Calculated properties

Cd7S5SeTe (R3m), at 4.5 GPa
functional: r2SCAN
lattice constant a: 3.869 Å
lattice constant c: 66.92 Å
density: 6.626 g/cm³
mean distance to the nearest neighbour: 2.717 Å
shortest distance from Cd to its first shell of neighbours: 2.685 Å
longest distance from Cd to its first shell of neighbours: 2.941 Å

orthorhombic CH<sub>2</sub>ClI (Pna2<sub>1</sub>), at 2 GPa
functional: r2SCAN+D3(BJ)
lattice constant a: 7.864 Å
lattice constant b: 4.055 Å
lattice constant c: 21.24 Å
density: 3.459 g/cm³
mean distance to the nearest neighbour: 1.432 Å
shortest distance from Cl to its first shell of neighbours: 1.761 Å
experiment: CH2ClI (Pna21): a = 7.967, b = 4.87, c = 21.351 Å (180 K, diffraction, on the paper's own axes)

hexagonal Y<sub>3</sub>CoGaS<sub>7</sub> (P6<sub>3</sub>), ferromagnetic
functional: r2SCAN
lattice constant a: 9.603 Å
lattice constant c: 6.153 Å
density: 4.189 g/cm³
mean distance to the nearest neighbour: 2.428 Å
experiment: Y3CoGaS7 (P63): a = 9.547 Å (powder XRD)

triclinic C<sub>4</sub>H<sub>5</sub>NO<sub>4</sub>S (P-1), +1.5% equibiaxial strain in (001)
functional: HSE06+D3
lattice constant a: 6.486 Å
lattice constant b: 7.459 Å
lattice constant c: 7.485 Å
density: 1.767 g/cm³
mean distance to the nearest neighbour: 1.201 Å
shortest distance from N to its first shell of neighbours: 1.045 Å
experiment: C4H5NO4S (P-1): a = 6.331, b = 7.472, c = 7.715 Å (150 K, X-ray diffraction, on the paper's own axes)

FeMnO3 (P21/m), at 4 GPa
functional: r2SCAN
lattice constant a: 5.211 Å
lattice constant b: 2.883 Å
lattice constant c: 6.752 Å
density: 5.292 g/cm³
mean distance to the nearest neighbour: 1.913 Å
shortest distance from O to its first shell of neighbours: 1.871 Å
experiment: FeMnO3 (bixbyite, Ia-3) at ambient pressure: density 5.032 g/cm³ (X-ray)

orthorhombic SnH<sub>3</sub>BrClF (Pnma)
functional: r2SCAN+D3(BJ)
lattice constant a: 10.65 Å
lattice constant b: 7.041 Å
lattice constant c: 7.918 Å
density: 2.865 g/cm³
mean distance to the nearest neighbour: 1.893 Å

tetragonal CsNaBr<sub>2</sub> (P4/nmm), -1.5% equibiaxial strain in (001)
functional: HSE06
lattice constant a: 5.376 Å
lattice constant c: 10.68 Å
density: 3.397 g/cm³
mean distance to the nearest neighbour: 3.011 Å
shortest distance from Na to its first shell of neighbours: 2.796 Å
longest distance from Na to its first shell of neighbours: 2.852 Å

TiPt3S3Te4Se (Cm)
functional: r2SCAN+D3(BJ)
lattice constant a: 23.57 Å
lattice constant b: 3.744 Å
lattice constant c: 6.322 Å
density: 7.963 g/cm³
mean distance to the nearest neighbour: 2.497 Å
β of the conventional cell: 99.77 °

Zr2Ta2NbCo (C2/m), +2% uniaxial strain along [001]
functional: r2SCAN
lattice constant a: 8.959 Å
lattice constant b: 5.548 Å
lattice constant c: 5.378 Å
density: 10.27 g/cm³
mean distance to the nearest neighbour: 2.781 Å
shortest distance from Zr to its first shell of neighbours: 3.047 Å

tetragonal BaLaFe<sub>4</sub>O<sub>7</sub> (I-4)
functional: PBEsol
lattice constant a: 6.293 Å
lattice constant c: 9.247 Å
density: 5.547 g/cm³
mean distance to the nearest neighbour: 2.022 Å

triclinic CrV<sub>2</sub>S<sub>4</sub> (P-1)
functional: PBEsol
lattice constant a: 3.167 Å
lattice constant b: 5.763 Å
lattice constant c: 6.289 Å
density: 4.664 g/cm³
mean distance to the nearest neighbour: 2.307 Å

triclinic C<sub>6</sub>H<sub>9</sub>N<sub>5</sub>Pd (P-1), at 4 GPa
functional: r2SCAN+D3(BJ)
lattice constant a: 6.141 Å
lattice constant b: 6.948 Å
lattice constant c: 8.499 Å
density: 2.461 g/cm³
mean distance to the nearest neighbour: 1.141 Å
shortest distance from H to its first shell of neighbours: 1.016 Å
experiment: C6H9N5Pd (P-1): a = 6.906, b = 7.371, c = 8.784 Å (150 K, X-ray diffraction, on the paper's own axes)